First-principles data

HfPt3Se6Te2 (space group P3m1) by r²SCAN+D3(BJ) -> N(E) within ~0.4 eV of EF 0.249 states/eV per atom
Th2S2SeH2, As-on-Se substitution in a sheet, 1 of 4 replaced by r²SCAN+D4 -> substitution energy 2.79 eV
SnSb3 (space group R-3m), Al substituting for Sb, 1 in 24 by HSE06 hybrid DFT -> N(E) within ~0.4 eV of EF 0.284 states/eV per atom
Mg3Ag2Ga4Al2 (space group P-3m1, No. 164) by r2SCAN meta-GGA -> formation energy per atom -0.08 eV/atom
scandium(III) telluride (space group C2/m, No. 12), (010) slab, slab thickness = 18.2 Å by GGA-PBEsol -> specific surface energy 0.41 J m-2
ordered In0.25Ga0.5Al0.25As (space group Amm2, No. 38), neutral antisite Ga on the As sublattice (next to 2 Ga and 2 In), 64-atom supercell by r2SCAN meta-GGA -> avg. 1NN radial relaxation around the defect (+ outward, − inward) -0.031 Å, largest displacement of a host atom 0.344 Å
Cd2ZnSSe2 (space group Cmc21), (110) surface, 12.4 Å film by HISS -> E_vac − E_VBM 6.43 eV
MgHg2Zn2Se5 (space group I-4m2) by r²SCAN+D4 -> hole effective mass (harmonic mean over directions) 0.220 m_e
Ag2GeTe3 (space group Cmc21, No. 36) by PET-OMat-S (machine-learned potential) -> bulk modulus K 39 GPa
K2AgVCl6 (space group P-3m1, No. 164), neutral antisite Ag on the K sublattice, 30-atom supercell by r2SCAN meta-GGA (remark: doubtful: the cells may be in different spin or electronic states, so their differences needn't come from the stated change) -> N(E) within ~0.4 eV of EF 0.078 states/eV per atom, spin polarization near the Fermi level 94.74 %, maximum atom-resolved spin moment 1.830 Bohr magnetons
Ge7Si (space group P21/m), neutral Si-on-Ge antisite (site 5 of 7), 64-atom cell by HSEsol -> calculated largest Eg near the Fermi energy 0.515 eV, calculated HOMO-LUMO energy gap ΔEHL 0.515 eV
Pt8Al, (100) surface slab, slab thickness ca. 8 Å, Miller indices {110} in the underlying cubic lattice, Pd substitution at the outermost Pt positions by GGA-PBEsol -> N(E) within ~0.2 eV of EF 1.286 states/eV per atom
Ca2W2N5 (space group C2/m), (001) surface, 17.1 Å film by HSE06 hybrid DFT -> calculated VBM–CBM gap 0.00 eV
Pb7S5Se2 (space group P-1, No. 2), Bi-on-Pb substitution (site 1 of 4), 1 of 14 replaced by HSE06 hybrid DFT -> calculated largest Eg near the Fermi energy 0.767 eV, calculated HOMO-LUMO energy gap ΔEHL 0.000 eV
Mg14AlSn (space group P312, No. 149), neutral Mg vacancy (next to 2 Al and 10 Mg), 48-atom supercell by HSEsol -> N(E) within ~0.4 eV of EF 0.388 states/eV per atom
Ba2SrV2O8 (space group R-3m, No. 166), neutral vanadium vacancy, 26-atom supercell by r2SCAN meta-GGA (remark: doubtful: the cell's symmetry or starting geometry may have kept it from a lower structure) -> avg. 1NN radial relaxation around the defect (+ outward, − inward) -0.487 Å, largest displacement of a host atom 1.811 Å
CaCu2As2 (space group P4/nmm), (100) surface, 4.1 Å film by r2SCAN meta-GGA -> mean nearest-neighbour distance 2.497 Å, separation of the film's two opposite outermost atomic planes 2.830 Å, separation of the closest pair of atoms 2.358 Å
lanthanum copper oxytelluride (space group P4/nmm, No. 129), neutral Te vacancy, relative to the pure elements, supercell of 32 atoms by r²SCAN+D3(BJ) -> defect formation enthalpy ΔHf 2.75 eV
Nb3TiC2Ge2 (space group P3m1), (11-20) surface, 7.9 Å film by HSE12s -> calculated VBM–CBM gap 0.00 eV
Ba4Sr3Ca2 (space group C2/m, No. 12) by r²SCAN+SOC -> calculated VBM–CBM gap 0.00 eV
ramsdellite titanium dioxide, La-on-Ti substitution, 1 of 8 replaced by r2SCAN meta-GGA (remark: doubtful) -> calculated largest Eg near the Fermi energy 1.912 eV; vs measured: TiO2 (TiO2(B)): band gap = 3.0 eV (n-type)
nickel, substitutional Hf atom, 1 of 27 replaced by GGA-PBEsol -> N(E) within ~0.4 eV of EF 1.478 states/eV per atom, spin polarization near the Fermi level -54.18 %, maximum atom-resolved spin moment 0.604 Bohr magnetons
γ′-gallium selenide (space group R-3m, No. 166), 2D sheet, 2 layers thick by HSE12s -> electron affinity (EA) 3.59 eV; vs measured: GaSe (phase not stated): electron affinity = 3.35 eV
BaH2TeO2F4 (space group Pmn21, No. 31), (100) slab, slab thickness = 4.1 Å by r2SCAN meta-GGA -> calculated VBM–CBM gap 5.62 eV; vs measured: bulk BaH2TeO2F4 (Pmn21): optical gap = 5.9 eV